Simulation summary

Formula	Symmetry	System	Functional	Remark	Volume [Å³/atom]	expt.
Cu7Fe	I4/mmm	-	GGA-PBEsol	-	11	-
SnAg2SiTe4	Ama2	-	GGA-PBEsol	-	32	-
La4Hf2O	I4/mmm	-	r²SCAN	-	30	-
ZrCo3B2	P6/mmm	-	r²SCAN	-	10	volume 10.39 Å³/atom (diffraction)
Pd2AsTe3	P-3m1	-	TM	-	22	-
SnSi8C	R3m	at 9 GPa	GFN1-xTB (tight binding)	-	19	-
SrHOCl	P6_3mc	+1.5% biaxial strain in the (11-20) plane	r²SCAN	-	19	-
Ta4Os2NiPdSn4	I-4	-	GGA-PBEsol	-	19	-
Al3Ni2RhHf3	P-62m	-	r2SCAN+rVV10	-	16	-
copper(I) cyanide	P6mm	+1.2% biaxial strain in the (11-20) plane	GGA-PBEsol	-	15	-
C3H6N8	P-1	at 4 GPa	r2SCAN+D3(BJ)-ATM	-	7	C3H6N8 (P-1) at ambient pressure: volume 8.57 Å³/atom (150 K, diffraction)
Cd3AsCl3	Pm	-	PET-OMat-S (machine-learned potential)	-	34	Cd3AsCl3 (Pnma): volume 26.93 Å³/atom (diffraction)
AlGa2B2P5	R3m	-1% uniaxial strain along [0001]	r²SCAN	-	17	-
SrAuO2	Cmmm	-	r²SCAN	-	16	-
NiRu4Nb3	I4/mmm	-	PET-OMat-S (machine-learned potential)	-	15	-
Na2TeF6	P-31m	P-31m order with 67% unlike pairs	r²SCAN	-	14	-
rhombohedral graphite (carbon)	-	+0.75% uniaxial strain along [11-20]	LDA	-	8	unstrained C (R-3m): volume 8.74 Å³/atom (diffraction)
PdPt3Si4	P-1	-1.5% uniaxial strain along [100]	GGA-PBEsol	-	15	-
nitrogen	P6_3/mmc	-	HSE06+D3	doubtful: two programs disagree under rev-vdW-DF2	22	-
Pd3Fe4	I4/mmm	-	MACE-MPA-0 (machine-learned potential)	-	14	-
palladium disulfide	Pnnm	-	r²SCAN	-	18	PdS2 (Pbca): volume 18.99 Å³/atom (diffraction)
LiNa2AsSe4	I-4	-	HSE	-	26	-
Pd2Ir	I4/mmm	-	revTPSS	-	14	-
Yb2H3Br	P-3m1	-	GGA-PBEsol	-	13	-